When beta-UO$_{3}$ is calculated with HSE06+D3 (remark: it relaxed far from the starting structure), the computed minimum direct band gap is 3.40 eV. In experiments on it, the band gap is 2.17 eV (experimental value quoted from Idriss).

We ran vdW-DF2 on rock salt CaO (space group Fm$\bar{3}$m) and found that its bulk modulus B$_{0}$ is 105 GPa. In experiments on CaO (Fm-3m), the bulk modulus is 112.5 GPa (adiabatic).

When 2H-MoSe$_{2}$ is calculated with PBE+D3, the single-crystal elastic constant C33 is 64.4 GPa, the single-crystal elastic constant C44 is 22.0 GPa and the single-crystal elastic constant C66 is 72.3 GPa. Experiment gives it a C33 of 54.9 GPa (femtosecond pump-probe), a C44 of 17.75 GPa (Raman spectroscopy) and a C66 of 71 GPa (single crystal, micro-Brillouin light scattering).

When clinopyroxene LiCrGe$_{2}$O$_{6}$ (space group P2$_{1}$/c) is calculated with optB88-vdW, the polycrystalline shear modulus G is 57.5 GPa, the aggregate Young's modulus is 146 GPa, the isotropic Poisson's ratio is 0.270, the single-crystal elastic constant C11 is 191 GPa, the single-crystal elastic constant C12 is 83.1 GPa and the single-crystal elastic constant C13 is 70.2 GPa.

When antifluorite Be$_{2}$B is calculated with revTPSS, the average volume per atom is 8 Å3/atom. When it is measured, the volume is 8.49 Å³/atom (diffraction).

We ran HSE06, corrected for spin-orbit coupling on cubic AgSbO$_{3}$ (space group Fd$\bar{3}$m) and found that its formation energy per atom is -1.0 eV per atom.

We ran AM05 on hcp Hf (space group P63/mmc) and found that its bulk modulus B$_{0}$ is 114 GPa. Experiment gives Hf (P63/mmc) a bulk modulus of 110 GPa (hexagonal).

When rock salt NiO is calculated with vdW-DF2, the P-wave velocity is 6.51 km/s, the transverse acoustic velocity is 3.46 km/s and the Θ$_{D}$ is 534 K. Experiment gives it a longitudinal speed of sound of 6.58 km/s (298 K), a transverse speed of sound of 3.65 km/s (298 K) and a Debye temperature of 579 K (298 K, from elastic constants, sound velocities).